Simulation summary

With r²SCANh, we obtain for Cs2HfF6 [No. 164] a unit-cell edge length a of 6.377 Å and a c-axis length of 4.980 Å. Experimentally, Cs2HfF6 (P-3m1) has a = 6.39, c = 5 Å (diffraction).

With optB88-vdW, we obtain for cubic KNbO3 a computed band-gap energy of 1.56 eV.

With revPBE, we obtain for K2CuGa3Se6 [No. 15] a unit-cell edge length a of 11.328 Å, a unit-cell edge length b of 11.365 Å, a c-axis length of 21.507 Å and a beta of 97.65 degrees.

Calculations on scheelite-type SrMoO4 [No. 88] with PET-MAD (a learned potential that was trained on r²SCAN), at its own relaxed structure and not DFT's yield a cell volume per atom of 14.6 A^3/atom. Experiment gives SrMoO4 (I41/a) a volume of 14.55 Å³/atom (diffraction).